CuAu-ordered InCuS2 ((100) in-plane biaxial strain of +2%) was studied in BEEF-vdW, where its cell volume per atom equals 22.9 A^3/atom. As measured, unstrained InCuS2 (I-42d) has a volume of 21.04 Å³/atom (diffraction).

Within hybrid DFT (HSE06), Ti3C2P in P63/mmc is found to have a cell volume per atom of 11.5 A^3/atom.

Within r2SCAN+D3(BJ)-ATM, Zn3Cd3S2Se4 in P3m1 (-1.6% uniaxial deformation along [1-100]) is found to have a cell volume per atom of 24.1 A^3/atom.

Al2CuZr in P4/mmm was studied in revTPSS, where its cell volume per atom equals 16.0 A^3/atom.